DFT results

rSCAN predicts that orthorhombic Nb$_{2}$S$_{5}$ in #55 has a calculated band gap of 0.4 eV.
PBE gives CsCl-type AgLi in Pm-3m a density of 5.949 g/cm³, a mean distance to the nearest neighbour of 2.751 Å, a lattice constant a of 3.176 Å and a mean distance from the Li site to its 8 nearest neighbours of 2.751 Å. Experimentally, it has a density of 5.99 g/cm³ (CsCl type) and a = 3.174 Å (cubic).
LDA gives cubic perovskite RbMnF3 in Pm-3m (+3% uniaxial strain along [110], other dimensions held) a largest spin moment on one atom of 4.018 μB and a uniaxial stress, positive in tension of 3.493 GPa.
WC gives monoclinic Sc$_{5}$Al$_{2}$N$_{7}$ in #12 (remark: doubtful: it includes the strain energy of another functional's geometry) a formation energy of -1.8 eV per atom.
PBE gives B1 PbSe a volume of 30 Å³ per atom. Experiment gives PbSe (Fm-3m) a volume of 28.67 Å³/atom (298 K, diffraction).
PET-OMAD-S (machine-learned potential) gives Ag2Nb3S6Te in Amm2 (+3% biaxial strain in the (001) plane, other dimensions held) an energy relative to the unstrained cell of 21.05 meV/atom and a mean in-plane stress, positive in tension of 5.392 GPa.
PBEsol gives 4H-SiC in #186 (biaxially strained by +0.8% in the (0001) plane) a volume of 10 Å³ per atom. Experiment gives unstrained SiC (R3m) a volume of 10.34 Å³/atom (diffraction).
r2SCAN+rVV10 predicts that GaBN2 in P3m1 has a lattice constant a of 2.867 Å, a lattice constant c of 7.150 Å, a density of 3.542 g/cm³ and a mean distance to the nearest neighbour of 1.690 Å.
PBEsol gives HfW2NbO8 in P2/m a volume of 12 Å³ per atom.
r2SCAN+D3(BJ) gives rhombohedral Ga$_{2}$Se$_{2}$Te in #166 a formation energy of -0.4 eV per atom.
PBE predicts that triclinic Li$_{3}$AlAs$_{2}$Mo$_{2}$O$_{14}$ in #2 (uniaxially strained by +1.2% along [001]) has a lattice constant a of 5.255 Å, a lattice constant b of 5.468 Å, a lattice constant c of 9.705 Å, a density of 3.963 g/cm³, a mean distance to the nearest neighbour of 1.800 Å and a shortest distance from Li to its first shell of neighbours of 2.061 Å. In experiments on Li3AlAs2Mo2O14 (P-1), a = 5.213, b = 5.426, c = 9.474 Å (single crystal, 298 K, single-crystal X-ray diffraction, on the paper's own axes).
PBE+U gives monoclinic LiNiMo$_{2}$O$_{8}$ in #15 a largest spin moment on one atom of 1.820 μB.
PBE0@PBE gives wurtzite ZnS a calculated band gap of 4.2 eV. As measured, it has a band gap of 3.91 eV (2H, 2 K, gap at Gamma).
MACE-MPA-0+D3(BJ) (machine-learned potential) predicts that trigonal InGa$_{7}$Se$_{8}$ in #156 (biaxially strained by -4.5% in the (0001) plane) has an energy relative to the unstrained cell of 38.38 meV/atom and a mean in-plane stress, positive in tension of -6.053 GPa.
r2SCAN predicts that monoclinic Ag$_{2}$In$_{3}$ in #12 (pressure: 0.5 GPa) has a density of states within about 0.2 eV of the Fermi level of 0.335 states/eV per atom.
PBE+U predicts that orthorhombic Gd$_{2}$Co$_{3}$Ga$_{9}$ in #63 has a net magnetic moment of 0.0 μB per atom.
PET-OMat-S+D3(BJ) (machine-learned potential) predicts that SnPtS4 in C2/m has a formation energy of -0.5 eV per atom.
PBEsol gives cubic Si$_{5}$Ge$_{3}$ in #215 a bulk modulus of 84 GPa.
EAM (force field) gives CuAl3 in P4/mmm a shear modulus (Hill average) of 34.69 GPa, a Young's modulus (Hill average) of 92.79 GPa, an energy relative to the C2/m structure of 17.40 meV/atom, a Poisson's ratio (Hill average) of 0.338, a longitudinal speed of sound in a polycrystal of 6.054 km/s and a transverse speed of sound in a polycrystal of 2.998 km/s.
PBE gives a sheet of HfSSe (uniaxial strain ε$_{xx}$ = +1.6%, x ∥ shortest lattice vector) (remark: doubtful) a mean electron effective mass of 0.36 electron masses.
optB88-vdW predicts that orthorhombic CrO$_{3}$ in #40 (+3% uniaxial deformation along [100], cell otherwise fixed) (remark: doubtful) has a mean electron effective mass of 4.76 electron masses.
rev-vdW-DF2 predicts that monoclinic RuO$_{4}$ in #15 (pressure: 4 GPa) has a mean electron effective mass of 3.11 electron masses.
PBEsol predicts that rhombohedral Hg$_{2}$AsI in #160 (remark: doubtful: it includes the strain energy of another functional's geometry) has a formation energy of -0.1 eV per atom.
PBEsol predicts that tetragonal KMgAs in #129 has a density of 2.909 g/cm³, a mean distance to the nearest neighbour of 2.954 Å, a lattice constant a of 4.524 Å, a lattice constant c of 7.716 Å and a mean distance from the As site to its 4 nearest neighbours of 2.712 Å. Experimentally, it has a = 4.546, c = 7.716 Å.